rev-vdW-DF2 gives TlBiSBr₂ (P2₁/m) a calculated band gap E_g of 1.78 eV.

DFT-r2SCAN predicts that Rb₅KO₃ (Amm2) has an average volume per atom of 22.9 Å³/atom.

DFT-PBE predicts that MgHfRh₂ (Fm3̄m) has an average volume per atom of 16.2 Å³/atom.

DD-r2SCANH gives SD-Li₂PO₂N a lowest direct band-to-band transition energy minus band gap in DD-r2SCANH of 0.03 eV.

r2SCAN+rVV10 predicts that MgBe2N2 (I4/mcm) has a magnetization M of 0.00 μB per atom.

When RbAu3Se2 (P-3m1) is measured, the volume is 28.17 Å³/atom (diffraction). DFT-r2SCAN predicts that RbAu₃Se₂ (P3̄m1) has an average volume per atom of 29.7 Å³/atom.

DFT-r2SCAN gives Pb₃ScAl₃O₆(PO₄)₂ (P321) an ion-clamped dielectric constant (r²SCAN) of 3.59.

r2SCAN+U predicts that CsNiO₂ (Fd3̄m) has a density of 5.06 g/cm³ and a formation energy ΔE_cp relative to the most competing phases of 97 meV/atom.